First-principles data

crystal  space group  case  experiment  method  remark  average volume per atom [Å^3/atom]
MoTa2V3C3  P3m1  -  -  PBEsol  -  11.9
RbGaO₂  I4̄2d  -  -  HSEsol  -  15.9
KSbTe₂  P4mm  -  -  r²SCAN  -  39.5
Ti₄ZrC₄  I4/m  -  -  HSE06  -  11.8
RhPtAl₂  Cmmm  -  -  HSEsol  -  13.5
BaBe2Sb2  I4/mmm  -  -  mBEEF  -  24.4
Au3Pd  Pmm2  -  -  r2SCAN+rVV10+SOC  -  16.5
Hf₃Te₂SH₃Br₃  Cm  -  -  MACE-MPA-0+D3(BJ) (machine-learned potential)  -  19.5
Pd₄Ag₃  I4/mmm  -  -  r²SCAN  -  15.8
tellurium  Pm3̄m  at 1.5 gigapascals  Te (P3221) at ambient pressure: volume 33.77 Å³/atom (diffraction)  LDA  -  30.6
CsYIn₂I₄Br₂  P1  under uniaxial strain of +1% in the [001] direction  -  LDA  doubtful: it relaxed to a cell whose proportions differ from the given one's by over 8%  40.3
HgCd4STe4  R3m  +0.8% biaxial strain in the (0001) plane  -  MACE-MPA-0 (machine-learned potential)  -  35.1
spinel magnesium gallate  Fd3̄m  -  -  r2SCAN+D3(BJ)-ATM  -  10.3
Cd5S3Te2  I-4m2  -0.75% uniaxial strain along [001]  -  optB88-vdW  -  29.5
Mg₂ZnO₃  P2₁/m  -  -  HSE06  -  9.4
PbBrI  P2₁/m  biaxial ε_∥ = +1%, (100) plane  -  rVV10  -  40.2